| formula | space group | case | theory | remark | result | experiment |
|---|---|---|---|---|---|---|
| monoclinic ordered Cd0.75Hg0.25Se0.25S0.5Te0.25 | No. 8 | - | DFT-r2SCAN | - | largest normal-mode wavenumber at the simulation cell's Brillouin-zone center 261.5 cm^-1; ΔE_mix vs. Cm Cd3HgSe3Te and Cm Cd3HgS3Te -0.191 meV/atom | - |
| orthorhombic V1 Zn3 | No. 69 | - | DFT-PBEsol | - | average volume per atom 13.7 Å³ per atom | V1 Zn3 (Pm-3m): volume = 14.24 Å³/atom (diffraction) |
| monoclinic Se1 Te1 Ti1 | No. 12 | constrained to the HfSeTe lattice | optB88-vdW | - | near-Fermi-level density of states (DOS, window half-width ≈ 0.2 eV) 0.397 states/eV per atom | - |
| HfAg2 | P6/mmm | - | N12 | - | theoretical band gap 0.00 eV | - |
| trigonal ordered Sn0.5Si0.5S0.5Se1.5 | No. 156 | constrained to the SnGeSSe3 lattice | r2SCAN+D3(BJ) | - | min. optical phonon freq. at Γ (imag. as negative) 24.31 cm^-1 | - |
| cubic Ag3 As1 Se4 | No. 215 | -0.8% (111) biaxial strain | PET-OMAD-S (machine-learned potential) | - | average volume per atom 25.1 Å³ per atom | - |
| TiPtGe | P63mc | - | DFT-PBEsol | - | Poisson's ratio (Hill) 0.332; longitudinal sound speed in the polycrystalline material 4.618 km s⁻¹; transverse wave speed c_T in a polycrystalline solid 2.318 km s⁻¹; Debye temperature from elastic constants 308.2 K | - |
| trigonal ordered Ga0.5Al0.5N | No. 156 | under an applied pressure of 9 GPa | DFT-PBEsol | without LO-TO splitting | highest phonon wavenumber at q = 0 (without LO–TO splitting) 738 cm^-1 | - |
| trigonal O6 S1 Sr1 W1 | No. 143 | - | rMS-RPBEl | - | hole effective mass (harmonic mean over directions) 4.454 mₑ | - |
| rhombohedral I1 K1 O6 Sr2 | No. 148 | - | r2SCAN+D4 | - | min. optical phonon freq. at Γ (imag. as negative) 93.01 cm^-1; mean electronic dielectric constant ε_∞ 3.089; static refractive index n(0) averaged over directions 1.758; birefringence n_∥ − n_⊥ relative to the optic axis 0.006 | - |
| orthorhombic Hf1 V1 W2 | No. 65 | - | MACE-MPA-0 (machine-learned potential) | - | B_0 232 GPa | - |
| tetragonal ordered Hf0.5Zr1.5Ag | No. 99 | - | PET-OMAD-S (machine-learned potential) | - | C44 62.50 GPa; Poisson's ratio (Hill) 0.346; longitudinal sound speed in the polycrystalline material 4.044 km s⁻¹; transverse wave speed c_T in a polycrystalline solid 1.960 km s⁻¹; Debye temperature from elastic constants 239.9 K | - |